How well do first-principles methods describe SrGa4O7 (C2/c)?

### Volume
| source | value | notes |
|---|---|---|
| lab | 14.11 Å³/atom | diffraction |
| DFT-HSE06 | 14.31 Å³/atom | calculated |
| DFT-r2SCAN | 14.23 Å³/atom | calculated |
| r2SCAN+D3(BJ)-ATM | 14.13 Å³/atom | calculated |
| CHGNet 0.3.0 (machine-learned potential) | 14.76 Å³/atom | calculated |
| r2SCAN0 | 14.02 Å³/atom | calculated |
| r2SCAN+D4 | 14.1 Å³/atom | calculated |
| MACE-MPA-0+D3(BJ) (machine-learned potential) | 14.49 Å³/atom | calculated |
| r2SCANh | 14.14 Å³/atom | calculated |
| DFT-PBEsol | 14.2 Å³/atom | calculated |
| vdW-DF2 | 15.47 Å³/atom | calculated |
| r2SCAN+rVV10 | 14.08 Å³/atom | calculated |